DFT results

With DFT-r2SCAN, we obtain for Ti2Cd4O (P-3m1) a density ρ of 7.86 g/cc, an energy above the convex hull of competing phases of 68 meV atom⁻¹, an energy of cohesion of 3.14 eV/atom and an electronic density of states at the Fermi level N(E_F) of 0.35 per eV per atom.
With DFT-r2SCAN, we obtain for VOsSi (Pnma) (no spin) a bulk modulus K of 247 GPa.
Calculations on As2O5 (C2/c) with DFT-r2SCAN yield a density ρ of 4.75 g/cc, an energy above the convex hull of competing phases of 31 meV atom⁻¹ and an energy of cohesion of 4.03 eV/atom. As measured, As2O5 (P212121) has a cohesive energy of 4.32 eV per atom. As measured, As2O5 (phase not stated) has a density of 4.32 g/cm³ (amorphous powder).
Calculations on CoCl2·2H2O (Immm) with DFT-r2SCAN yield a net spin moment of 0.00 μ_B/atom. Measurements on CoH4(ClO)2 (C2/m) find a saturation moment per atom of 0.3333 μB (in a saturating field, 4 K, magnetization).
Calculations on AgVF8 (P-1) with r2SCAN+U yield a density ρ of 3.96 g/cc and an energy above the convex hull of competing phases of 70 meV atom⁻¹.
With DFT-PBE, we obtain for YB3O6 (yttrium metaborate) (Ibam) a density ρ of 3.60 g/cc and an energy of cohesion of 6.91 eV/atom.
Calculations on CrO2Cl2 (Fdd2) with DFT-PBE yield a density ρ of 1.65 g/cc, an energy above the convex hull of competing phases of -62 meV atom⁻¹ and an energy of cohesion of 3.93 eV/atom.
With r2SCAN+rVV10, we obtain for K2PtTe (Cmcm) a calculated E_g of 0.34 eV.
With r2SCAN+D4, we obtain for LiOH·H2O (P2) a net spin moment of 0.00 μ_B/atom.
With r2SCANh, we obtain for LaBiO2Cl2 (P2_1/m) a calculated E_g of 4.96 eV.
Calculations on PHI2 (P-1) with optB86b-vdW yield a mean atomic volume of 27.3 Å3/atom.
With r2SCAN+rVV10, we obtain for Na2BeSnS4 (I-42m) a formation energy of -0.99 eV/atom.
With DFT-r2SCAN, we obtain for TlAgSr2O4 (Cmmm) a net spin moment of 0.00 μ_B/atom.
Calculations on In2O(PO4) (P-1) with DFT-HSE06 yield a calculated smallest direct gap of 3.60 eV.
Calculations on ScWCl6 (Fm-3m) with r2SCANh yield a calculated E_g of 1.62 eV.
With r2SCAN+rVV10, we obtain for Cs2AcBr5 (Cmcm) a density ρ of 4.44 g/cc, an energy above the convex hull of competing phases of 41 meV atom⁻¹ and an energy of cohesion of 3.81 eV/atom.
With r2SCAN linear response, we obtain for Sr3Fe2O4Cl2 (I4/mmm) a magnon bandwidth from linear-response theory of 93 meV, a Curie-Weiss temperature from linear response of -582 K and a spin-wave speed c from linear-response exchange parameters of 34.6 km/s.
Calculations on Rb2NiPdF6 (P4/mmm) with r2SCAN linear response yield a magnon bandwidth from linear-response theory of 335 meV, a Curie-Weiss temperature from linear response of -626 K, a spin-wave speed c from linear-response exchange parameters of 68.7 km/s and a molecular-field Néel point from a linear-response calculation of 856 K.
With DFT-r2SCAN, we obtain for LaBe2H7 (Cm) a density ρ of 3.14 g/cc and an energy of cohesion of 3.12 eV/atom.
With DFT-r2SCAN, we obtain for LiDySe2 (R-3m) a formation energy of -1.96 eV/atom.
With r2SCAN+rVV10, we obtain for Tl2BiInS4 (C2/c) a formation energy of -0.60 eV/atom.
Calculations on LuYI3Cl3 (C2) with r2SCAN+rVV10 yield a net spin moment of 0.00 μ_B/atom.
Calculations on ZnVS2 (R-3m) with DFT-r2SCAN yield a formation energy of -0.93 eV/atom.
With DFT-r2SCAN, we obtain for LiEuF3 (R-3c) a calculated E_g of 1.56 eV.